First-principles data

Mo3P (space group I-42m), -1.2% biaxial strain in the (001) plane by PET-OMat-S (machine-learned potential) -> cell volume per atom 14.4 Å3/atom [lab value: unstrained Mo3P (I-42m): volume 14.46 Å³/atom (173 K, diffraction)]
ordered HgS0.4Se0.4Te0.2 (space group No. 44) by Stillinger-Weber (force field) -> cell volume per atom 27.9 Å3/atom
ReSnTe4 (space group No. 156) by r2SCAN+rVV10 -> cell volume per atom 28.7 Å3/atom
ordered Ga0.5Al0.5Sb (space group No. 115), at p = 2 GPa by PET-OMAD-S (machine-learned potential) -> cell volume per atom 27.8 Å3/atom